First-principles data

| crystal | space group | system | theory | remark | result | expt. |
|---|---|---|---|---|---|---|
| Sc<sub>3</sub>CrS<sub>6</sub> | R-3 | bromine on the sulfur site (Br<sub>S</sub>), 16.7% Br | HSEsol | doubtful | calculated largest gap near E<sub>F</sub> 1.706 eV | - |
| Cu2ZnSiS2Se2 | C2 | - | HSE06 | - | calculated largest gap near E<sub>F</sub> 2.051 eV; calculated HOMO-LUMO gap 2.051 eV | - |
| TiPtS2Se2 | Pm | neutral S vacancy (next to 1 Pt and 2 Ti), 24-atom cell | HSE06 | doubtful: the cells may differ in a second way, such as a distortion that only some of them made, so their differences needn't come from the stated change | calculated largest gap near E<sub>F</sub> 0.880 eV; calculated HOMO-LUMO gap 0.880 eV | - |
| KLi3Ta4O12 | Im-3 | Ge substituting for Ta, 1 in 8 | r²SCAN | - | calculated largest gap near E<sub>F</sub> 3.326 eV; calculated HOMO-LUMO gap 0.000 eV | - |
| TlHgInCl6 | P312 | - | HSE06 | - | calculated largest gap near E<sub>F</sub> 3.634 eV; calculated HOMO-LUMO gap 3.634 eV | - |
| rubidium difluoroiodate | Pca2<sub>1</sub> | neutral oxygen monovacancy (V<sub>O</sub>) (2-fold site), 24-atom cell | HSE06 | - | calculated largest gap near E<sub>F</sub> 4.178 eV; calculated HOMO-LUMO gap 4.178 eV | - |
| Cd<sub>8</sub>S<sub>5</sub>SeTe<sub>2</sub> | Pmm2 | manganese on the cadmium site (Mn<sub>Cd</sub>) (site 1 of 6), 1 in 16 | HSE06 | - | calculated largest gap near E<sub>F</sub> 1.309 eV; calculated HOMO-LUMO gap 1.309 eV; M<sub>tot</sub> per cell 5 μB; largest single-site spin moment (m<sub>max</sub>) 4.470 μB | - |
| Li<sub>4</sub>Ca<sub>3</sub>Si<sub>2</sub>N<sub>6</sub> | C2/m | neutral native nitrogen interstitial (N<sub>i</sub>), 30-atom cell | DD-RSH-CAM | - | calculated largest gap near E<sub>F</sub> 3.644 eV; calculated HOMO-LUMO gap 3.644 eV; M<sub>tot</sub> per cell 1 μB; largest single-site spin moment (m<sub>max</sub>) 0.334 μB | - |
| Ag<sub>2</sub>TeS | Pc | neutral sulfur monovacancy (V<sub>S</sub>), 32-atom cell | r2SCAN+SOC | - | calculated largest gap near E<sub>F</sub> 0.634 eV; calculated HOMO-LUMO gap 0.634 eV | - |
| zirconium trisulphide | P2<sub>1</sub>/m | tellurium on the zirconium site (Te<sub>Zr</sub>), 1 in 8 | LDA | - | calculated largest gap near E<sub>F</sub> 1.026 eV; calculated HOMO-LUMO gap 1.026 eV | undoped ZrS3 (ZrSe3 type, P21/m): optical gap 2.08 eV (single crystal, indirect exciton gap, E perpendicular to b, optical absorption) |
| Ba<sub>2</sub>LaTaO<sub>6</sub> | R-3 | lead on the tantalum site (Pb<sub>Ta</sub>), 1 in 4 | HSE06 | - | calculated largest gap near E<sub>F</sub> 3.389 eV; calculated HOMO-LUMO gap 0.000 eV; M<sub>tot</sub> per cell 1 μB; largest single-site spin moment (m<sub>max</sub>) 0.166 μB | - |
| AgRhF<sub>4</sub> | P2<sub>1</sub>/c | palladium on the rhodium site (Pd<sub>Rh</sub>), 1 in 4 | DD-r2SCANH | doubtful | calculated largest gap near E<sub>F</sub> 1.365 eV; calculated HOMO-LUMO gap 1.365 eV | - |
| CaIrO3-type magnesium metagermanate | - | tin on the magnesium site (Sn<sub>Mg</sub>), 1 in 6 | SCAN+rVV10 | - | calculated largest gap near E<sub>F</sub> 1.693 eV; calculated HOMO-LUMO gap 1.147 eV | undoped MgGeO3 (Pbca): optical gap 5.68 eV (polycrystal, 295 K, diffuse reflectance) |
| BeZn<sub>17</sub>Te<sub>18</sub> | R3m | - | HISS | - | calculated largest gap near E<sub>F</sub> 2.670 eV; calculated HOMO-LUMO gap 2.670 eV | - |
| chalcopyrite silver aluminum diselenide | - | oxygen on the selenium site (O<sub>Se</sub>), 1 in 16 | HISS | - | calculated largest gap near E<sub>F</sub> 2.724 eV; calculated HOMO-LUMO gap 2.724 eV | undoped AgAlSe2 (chalcopyrite, I-42d): band gap 2.55 eV |
| CdHgZn<sub>2</sub>Se<sub>4</sub> | Pm | copper on the mercury site (Cu<sub>Hg</sub>), 1 in 4 | HSE06 | - | calculated largest gap near E<sub>F</sub> 0.569 eV; calculated HOMO-LUMO gap 0.361 eV; M<sub>tot</sub> per cell 1 μB; largest single-site spin moment (m<sub>max</sub>) 0.396 μB | - |
| y-YDS | - | germanium on the oxygen site (Ge<sub>O</sub>) (site 3 of 5), 1 in 28 | PBEsol | - | calculated largest gap near E<sub>F</sub> 1.413 eV; calculated HOMO-LUMO gap 0.451 eV | - |
| Al<sub>6</sub>As<sub>5</sub>Sb | P3m1 | neutral arsenic antisite on the aluminum site (As<sub>Al</sub>) (site 4 of 6), 48-atom cell | HSE06 | - | calculated largest gap near E<sub>F</sub> 0.360 eV; calculated HOMO-LUMO gap 0.360 eV | - |
| Cs<sub>2</sub>SrCdAs<sub>2</sub> | P-4m2 | neutral arsenic antisite on the cadmium site (As<sub>Cd</sub>), 48-atom cell | PBE0 | - | calculated largest gap near E<sub>F</sub> 1.257 eV; calculated HOMO-LUMO gap 1.257 eV; M<sub>tot</sub> per cell 1 μB; largest single-site spin moment (m<sub>max</sub>) 0.208 μB | - |
| Zr3GeO8 | Fmm2 | Br substituting for O (4-fold site), 1 in 16 | TM | - | calculated largest gap near E<sub>F</sub> 2.720 eV; calculated HOMO-LUMO gap 0.443 eV | - |
| disodium hexatitanate | C2/m | neutral oxygen monovacancy (V<sub>O</sub>) (site 2 of 7), 42-atom cell | r²SCAN | - | calculated largest gap near E<sub>F</sub> 2.947 eV; calculated HOMO-LUMO gap 0.000 eV | undoped Na2Ti6O13 (C2/m): band gap 3.5 eV (powder) |
| B<sub>6</sub>P<sub>5</sub>As | Cm | - | evGW@r2SCAN | - | calculated largest gap near E<sub>F</sub> 1.901 eV; calculated HOMO-LUMO gap 1.901 eV | - |
| magnesium telluride | R-3m | - | HSE06+D3(BJ) | - | calculated largest gap near E<sub>F</sub> 2.822 eV; calculated HOMO-LUMO gap 2.822 eV | MgTe (phase not stated): band gap 3.49 eV |
| RbScTl<sub>2</sub>Cl<sub>6</sub> | R3 | - | HSE06 | - | calculated largest gap near E<sub>F</sub> 4.860 eV; calculated HOMO-LUMO gap 4.860 eV | - |
| 15R-zinc(II) sulfide | - | arsenic on the sulfur site (As<sub>S</sub>) (site 1 of 5), 1 in 15 | HSE06 | - | calculated largest gap near E<sub>F</sub> 2.655 eV; calculated HOMO-LUMO gap 0.000 eV | undoped ZnS (zincblende, F-43m): band gap 3.8 eV (direct) |
| La<sub>2</sub>NiZnO<sub>6</sub> | C2/m | neutral zinc monovacancy (V<sub>Zn</sub>), 40-atom cell | HSE06 | - | calculated largest gap near E<sub>F</sub> 1.381 eV; calculated HOMO-LUMO gap 0.000 eV; M<sub>tot</sub> per cell 2 μB; largest single-site spin moment (m<sub>max</sub>) 0.263 μB | - |
| LaAuS2 | Pc | neutral S interstitial, 32-atom cell | evGW0@r2SCAN | - | calculated largest gap near E<sub>F</sub> 2.853 eV; calculated HOMO-LUMO gap 2.853 eV | - |
| SrSnS<sub>3</sub> | Cmcm | tellurium on the sulfur site (Te<sub>S</sub>) (5-fold site), 1 in 18 | HSE06 | - | calculated largest gap near E<sub>F</sub> 0.890 eV; calculated HOMO-LUMO gap 0.890 eV | - |
| zinc gallium oxide | I4<sub>1</sub>/amd | palladium on the gallium site (Pd<sub>Ga</sub>), 1 in 8 | HSE06 | doubtful | calculated largest gap near E<sub>F</sub> 1.511 eV | - |
| CdZn<sub>6</sub>O<sub>7</sub> | Imm2 | neutral oxygen monovacancy (V<sub>O</sub>) (site 3 of 4), 28-atom cell | ωB97X | - | calculated largest gap near E<sub>F</sub> 6.564 eV; calculated HOMO-LUMO gap 6.564 eV | - |
| CsBaIrH<sub>6</sub> | F-43m | - | HSEsol | - | calculated largest gap near E<sub>F</sub> 4.075 eV; calculated HOMO-LUMO gap 4.075 eV | - |
| SrBeAsH | P4/nmm | neutral O interstitial, 32-atom cell | HSE03 | - | calculated largest gap near E<sub>F</sub> 1.542 eV; calculated HOMO-LUMO gap 1.542 eV | - |